Task: estimate the AM05 result for Sr3P2 (P-3m1, trigonal) (remark: doubtful: it includes the strain energy of another functional's geometry).
Answer: formation energy -1.01 eV per atom
In experiments on Sr3P2 (phase not stated), the formation enthalpy is -152 kcal/mol (298 K).

Task: estimate the HSE result for AgGaTe2 (I-42d) (-2.25% uniaxial strain along [110]).
Answer: volume 30.6 A^3/atom
When unstrained AgGaTe2 (I-42d) is measured, the volume is 29.51 Å³/atom (diffraction).

Task: estimate the DSH result for RhPSe (P213, cubic).
Answer: computed E_gap 1.66 eV

Q: What does GFN1-xTB (tight binding) give for TaSi5C6 (P3m1)?
A: The density of states N(E) averaged over approximately EF ± 0.4 eV is 0.229 states/eV per atom.

Q: What does HSE give for ZrHfCSb (P-6m2, hexagonal)?
A: The computed E_gap is 0.00 eV.

Task: estimate the HSE result for Ta2SrBaN2O4 (I4mm, tetragonal).
Answer: computed E_gap 2.66 eV
When Ta2SrBaN2O4 (alloy, Pm-3m) is measured, the band gap is 1.95 eV (diffuse reflectance).

Task: estimate the GGA-PBEsol result for SrCa3N2Br2 (Pm).
Answer: volume 20.9 A^3/atom

Q: What does r²SCAN give for PtCaSe6 (P-1, triclinic)?
A: The incompressibility is 15 GPa.

Q: What does GGA-PBEsol give for V2Ir3Ga (P4/mmm)?
A: The volume is 13.6 A^3/atom.

Q: What does GGA-PBEsol give for InPt2Mg (Cmcm, orthorhombic)?
A: The room-temperature resistivity is 5.8 micro-ohm cm.

Task: estimate the PET-OMat-S (machine-learned potential) result for InNbTi (I4mm, tetragonal).
Answer: formation energy -0.04 eV per atom

Task: estimate the r2SCANh result for Al3GaInSb5 (Imm2, orthorhombic).
Answer: computed E_gap 1.40 eV

Q: What does GGA-PBEsol give for InBPSb (Pmm2, orthorhombic)?
A: The density of states N(E) averaged over approximately EF ± 0.2 eV is 0.243 states/eV per atom.

Task: estimate the r2SCAN+rVV10 result for ordered Mo0.5W0.5S3 (P4cc, tetragonal) (remark: doubtful: it includes the strain energy of another functional's geometry).
Answer: E_mix (ref. WS3 and MoS3, both P4/ncc) -0.421 meV/atom

Q: What does r²SCAN give for RbAg2YCl6 (R-3)?
A: The volume is 31.6 A^3/atom.

Task: estimate the HSE result for CdPb3S2Se2 (R3m, rhombohedral) (uniaxial [11-20] strain of -1.5%).
Answer: wavenumber of the lowest-lying optical phonon at the Brillouin zone centre (negative if imaginary) 26.01 cm⁻¹

Q: What does r²SCAN give for PbGe5 (P-4m2)?
A: The density ρ is 6.147 g cm⁻³, the mean nearest-neighbour distance is 2.539 Å, the lattice parameter along the a axis is 4.153 Å, the c lattice constant is 17.86 Å and the average of the 4 shortest interatomic distances from the Pb site is 2.682 Å.

Q: What does GGA-PBEsol give for CsKAuAs (Ama2) (on the lattice of RbKAuAs) (remark: without LO-TO splitting)?
A: The top zone-centre optical mode is 219 cm⁻¹.

Q: What does optB88-vdW give for wurtzite ZnO (P63mc) (+1% uniaxial strain along [1-100], other dimensions held) (remark: without LO-TO splitting)?
A: The top zone-centre optical mode is 539 cm⁻¹.
When ZnO (P63mc) is measured, the highest zone-centre phonon is 552 cm⁻¹ (the silent B1 mode, at 10 K, by inelastic neutron scattering, on a single crystal).

Q: What does GGA-PBEsol give for Cs2SCl4IBr (I4mm, tetragonal)?
A: The volume is 31.3 A^3/atom.

Q: What does GGA-PBEsol give for CdInCsBr6 (P312, trigonal)?
A: The CBM effective mass is 0.55 m0.

Q: What does N12-SX give for HfZrMoIr (P4mm)?
A: The density of states N(E) averaged over approximately EF ± 0.2 eV is 0.491 states/eV per atom and the average band velocity magnitude at EF is 5.730 10⁵ m/s.

Q: What does LAK give for Y3MoRu4 (P4/mmm)?
A: The formation energy is -0.22 eV per atom.

Task: estimate the MS-B86bl result for Ti2Mo2C3 (I4/mmm).
Answer: computed E_gap 0.00 eV